Computed values

## HfTiMo₂C₄ (#12), -2% uniaxial deformation along [010]
DFT (PBE) results
V/N: 11 Å^3/atom

## W₂Re₂Se₇Te (#6), -1.5% uniaxial deformation along [100]
PBE+D3(BJ) results
V/N: 20 Å^3/atom

## Ba₂ZrTiO₆ (#25)
rigid-ion Morse (force field) results
remark: doubtful
V/N: 14 Å^3/atom

## Ge₅C₃ (#215)
vdW-DF-C09 results
V/N: 15 Å^3/atom

## trigonal selenium
DFT (PBEsol) results
remark: doubtful: it relaxed to a cell whose proportions differ from the given one's by over 8%
V/N: 24 Å^3/atom
lab value: volume = 27.26 Å³/atom (diffraction)

## SnO (Pmn21), -1% uniaxial strain along [001]
PBEsol+D3(BJ) results
remark: doubtful: it relaxed to a cell whose proportions differ from the given one's by over 8%
V/N: 16 Å^3/atom
lab value: unstrained SnO (P4/nmm): volume = 17.46 Å³/atom (diffraction)

## Si₂CGe (#6), at 3 GPa
SevenNet-0 (machine-learned potential) results
remark: doubtful: it relaxed to a cell whose proportions differ from the given one's by over 8%
V/N: 15 Å^3/atom

## rocksalt hafnium monoxide
MACE-MPA-0 (machine-learned potential) results
V/N: 12 Å^3/atom

## ReMn₂Cu₃Al₆ (#12), +3% uniaxial deformation along [001]
PET-OMat-S (machine-learned potential) results
V/N: 14 Å^3/atom

## KLuSTe (R3m)
PET-OMat-S (machine-learned potential) results
V/N: 30 Å^3/atom

## Ni₂SeO (#123), at 2.5 GPa
DFT (PBEsol) results
V/N: 12 Å^3/atom

## AuMg₃ (#187)
WC results
V/N: 20 Å^3/atom
lab value: AuMg3 (P-3c1): volume = 19.96 Å³/atom (diffraction)